When Br₁₂PtRb₄Ti in P3̄m1 (+0.8% biaxial strain in the (0001) plane) is calculated with GGA-PBEsol, the atomic volume is 32.5 Å³/atom. When BiPd in P6₃/mmc is calculated with GGA-PBEsol, the atomic volume is 22.1 Å³/atom. In the lab, BiPd (P63/mmc) shows a volume of 22.04 Å³/atom (diffraction). We ran DFT-LDA on CsCl-type CdEr and found that its atomic volume is 24.1 Å³/atom. When Ag₂GeNiO₄ in Pmm2 is calculated with PET-OMat-S (machine-learned potential) (remark: doubtful: it relaxed to a cell whose proportions differ from the given one's by over 8%), the atomic volume is 12.0 Å³/atom. We ran PET-OMat-S (machine-learned potential) on Cd7Se2Te5 in R3m and found that its atomic volume is 34.5 Å³/atom. When ordered Ge₀.₃₁₂₅Si₀.₆₈₇₅ in Pm (+1% biaxial strain in the (001) plane) is calculated with GFN1-xTB (tight binding), the atomic volume is 23.0 Å³/atom. We ran GGA-PBE on CdHgSTe in R3m (at 2 GPa) and found that its atomic volume is 30.2 Å³/atom. We ran DFT-LDA on HfMoS₃Te in P3m1 and found that its atomic volume is 19.9 Å³/atom. We ran MACE-MPA-0 (machine-learned potential) on AlCoNb₂ in F4̄3m and found that its atomic volume is 15.4 Å³/atom. When silicon(IV) oxide in Pna2₁ (-1.5% uniaxial strain along [001]) is calculated with non-SCC DFTB (tight binding), the atomic volume is 13.7 Å³/atom. Measurements on unstrained SiO2 (P3221) find a volume of 12.54 Å³/atom (diffraction). We ran GGA-PBEsol on IrPtSi2 in P21/m (+1.5% biaxial strain in the (100) plane) and found that its atomic volume is 14.8 Å³/atom. We ran GGA-PBE on GaIn₂P₂Sb in P3m1 and found that its atomic volume is 27.7 Å³/atom. We ran PET-OMat-S (machine-learned potential) on BaNb₃O₆ in R3m (-0.5% uniaxial strain along [0001]) and found that its atomic volume is 13.0 Å³/atom. In experiments on unstrained BaNb3O6 (R3m), the volume is 13.19 Å³/atom (diffraction). When C₂HgSc in P4/nmm is calculated with GGA-PBE, the atomic volume is 16.7 Å³/atom. We ran GGA-PBE on LiCoF4 in P21/c (no spin) and found that its atomic volume is 10.2 Å³/atom. When LiCoF4 (P21/c) is measured, the volume is 10.65 Å³/atom (diffraction). We ran PET-OMAD-S (machine-learned potential) on CoAl7 in P2/m (+3% biaxial strain in the (001) plane) and found that its atomic volume is 15.2 Å³/atom. We ran DFT-LDA on ordered ZnS₀.₅Se₀.₅ in P4̄m2 (-1.2% uniaxial strain along [001]) and found that its atomic volume is 20.2 Å³/atom. When wurtzite indium monophosphide in P6₃mc (+1.6% uniaxial strain along [1-100]) is calculated with GGA-PBEsol, the atomic volume is 25.6 Å³/atom. Measurements on unstrained InP (F-43m) find a volume of 25.03 Å³/atom (diffraction). When TlSe-type In₀.₅Ga₀.₅Se (-3% biaxial strain in the (100) plane) is calculated with GGA-PBE, the atomic volume is 25.8 Å³/atom. When CaCu₅O₆ in P3m1 is calculated with GGA-PBE, the atomic volume is 12.6 Å³/atom. We ran GGA-PBE on Ag2NiSn in Pm and found that its atomic volume is 17.5 Å³/atom. We ran GGA-PBE on B32 InLi and found that its atomic volume is 20.3 Å³/atom. As measured, it has a volume of 19.53 Å³/atom (diffraction). When elemental iodine in Fmmm is calculated with PBE+D3, the atomic volume is 42.1 Å³/atom. Experiment gives I (Cmce) a volume of 41.15 Å³/atom (100 K, diffraction). When AsGaInP in R3m is calculated with GGA-PBEsol, the atomic volume is 24.1 Å³/atom.